HSE06+D3 gives orthorhombic LiGaS2 a cell parameter a of 6.462 angstrom, a lattice constant b of 7.726 angstrom and a lattice parameter c of 6.136 angstrom. As measured, LiGaS2 (Pna21) has a = 6.513, b = 7.863, c = 6.218 Å (orthorhombic Pna21, single crystal, X-ray diffraction, on the paper's own axes).